Calculated properties

## BaCuIrS₃ in Cmcm
DFT-r2SCAN results
density: 6.89 g/cm³
energy above competing phases: 149 meV/atom
cohesive energy: 4.60 eV/atom

## NaRhSn2 in Cmcm
DFT-r2SCAN results
volume: 21.5 Å³/atom

## YTh₂ in I4/mmm
DFT-r2SCAN results
net moment: 0.00 μB/atom

## PrZn₂ in Imma
DFT-PBEsol results
mean linear thermal expansion at 300 K in the full quasi-harmonic approximation by PBEsol: 20.0 10⁻⁶/K
share of the other modes' expansion at 300 K that stiffening modes cancel, by PBEsol: 0.0 %
mismatch with 21 × 10⁻⁶/K of the mean linear thermal expansion at 300 K by PBEsol: 2.9 10⁻⁶/K

## KAgF4 in C2/m
DFT-r2SCAN results
energy of formation: -1.91 eV/atom

## Pb₂(NO₃)F₃ in Cm, wavelength: 1064
at 1064 nm, r²SCAN carried to HSE06's gap by Miller's rule results
phase-matched effective d at 1064 nm in the best direction: 2.00 pm/V
phase-matched d²/n³ at 1064 nm: 0.69 pm²/V²
powder's d at 1064 nm: 1.71 pm/V
largest d for like polarisations at 1064 nm: 2.87 pm/V

## LiSb5S8 in P-1
r²SCAN+rVV10 results
net moment: 0.00 μB/atom

## LiAcSb₂S in P4/nmm
r²SCAN+rVV10 results
energy of formation: -1.29 eV/atom

## PbZr(AsO₄)₂ in C2/m
DFT-HSE06 results
calculated least direct gap: 5.26 eV

## HfBeB in P6̄m2
r²SCAN+rVV10 results
net moment: 0.00 μB/atom

## BaFe₂As₂ in I4/mmm
DFT-r2SCAN results
volume: 21.5 Å³/atom
experiment: volume 20.43 Å³/atom (293 K, diffraction)

## BaHgO₂ in P6₃/mmc
DFT-HSE06 results
net moment: 0.00 μB/atom